compound  symmetry  case  functional  atomic volume [Å^3/atom]  measured
Al<sub>3</sub>C<sub>5</sub>Zr<sub>3</sub>  P6<sub>3</sub>/mmc  -  PET-OMat-S (machine-learned potential)  12  -
Ti2CN  P4/mmm  -  MACE-MPA-0 (machine-learned potential)  10  -
Sr2IrO4  I4/mmm  -  DFT (LDA)  13  Sr2IrO4 (I41/acd): volume = 13.89 Å³/atom (diffraction)
HfN<sub>3</sub>TiZr  P3m1  (0001) biaxial strain, ε = -1.5%  PET-MAD-S 1.6 (machine-learned potential)  11  -
MoSe<sub>8</sub>Ta<sub>2</sub>W  Pmm2  (010) biaxial strain, ε = +2.4%  DFT (LDA)  21  -
GaO<sub>3</sub>Sc  R32  -  DFT (r2SCAN)  11  -
GeO<sub>4</sub>Sn  I-4m2  uniaxially strained by +1.2% along [001]  DFT-PBE  13  -
CoMnAs2  Pmn21  at 12 GPa  MACE-MPA-0 (machine-learned potential)  13  -